DFT results

DFT (PBE) gives diamond-cubic Ge in Fd-3m a volume of 23.9 Å³/atom. When Ge (Fd-3m) is measured, the volume is 22.64 Å³/atom (298 K, diffraction).
DFT (PBE) gives paraelectric lithium niobate (16 GPa) a volume of 10.1 Å³/atom. When LiNbO3 (R-3c) at ambient pressure is measured, the volume is 10.29 Å³/atom (diffraction).